Calculated properties

crystal	space group	functional	⟨ħω_p⟩ [eV]	experiment
Ba4OF3	R-3m	r2SCAN, from the Fermi surface	2.63	-
HgTi5S8	C2/m	r2SCAN+rVV10, from the Fermi surface	1.51	-
Y$_{5}$Si$_{2}$Bi$_{2}$	Cmce	r2SCAN+rVV10, from the Fermi surface	1.86	-
TaAl	P4/mmm	r2SCAN, from the Fermi surface	5.57	-
NdW6Se8	R-3	r2SCAN+rVV10, from the Fermi surface	1.37	-
YCo$_{2}$Ga$_{3}$	Cmcm	r2SCAN, from the Fermi surface	2.74	-
CrB-type ScSi	-	r2SCAN, from the Fermi surface	4.05	-
TaRu$_{4}$Ga$_{3}$	I4/mmm	r2SCAN, from the Fermi surface	4.77	-
ScRh2Sn2	Pmmn	r2SCAN, from the Fermi surface	3.80	-
orthorhombic PtSi	Pnma	r2SCAN, from the Fermi surface	4.85	PtSi (Pnma): plasma energy = 3.69 eV (film, IR ellipsometry)
Sc$_{3}$Sb$_{2}$Se	Immm	r2SCAN+rVV10, from the Fermi surface	3.65	-
pyrite-type PdSb$_{2}$	-	r2SCAN+rVV10, from the Fermi surface	2.85	-
B2 YRh	Pm$\bar{3}$m	r2SCAN+rVV10, from the Fermi surface	4.55	-
Al$_{3}$Si	Pm$\bar{3}$m	r2SCAN, from the Fermi surface	11.97	-
NaSn$_{4}$Se$_{8}$	R$\bar{3}$m	r2SCAN+rVV10, from the Fermi surface	2.37	-
Nb$_{5}$Al$_{2}$C$_{3}$	R$\bar{3}$m	r2SCAN, from the Fermi surface	3.30	-
Ti$_{3}$Re	Fm$\bar{3}$m	r2SCAN, from the Fermi surface	6.10	-
Ti5Ga2C3	R-3m	r2SCAN, from the Fermi surface	3.51	-
Sc$_{2}$TeI$_{2}$	R$\bar{3}$m	r2SCAN+rVV10, from the Fermi surface	2.96	-
In$_{3}$Se$_{2}$	R$\bar{3}$m	r2SCAN+rVV10, from the Fermi surface	3.15	-
thiospinel CuIr2S4	Fd-3m	r2SCAN, from the Fermi surface	2.28	-
D019 MoRh$_{3}$	-	r2SCAN, from the Fermi surface	4.80	-
Ti$_{3}$Ge$_{2}$	P4/mbm	r2SCAN, from the Fermi surface	2.22	-
LaPtSi$_{2}$	Cmcm	r2SCAN, from the Fermi surface	4.40	-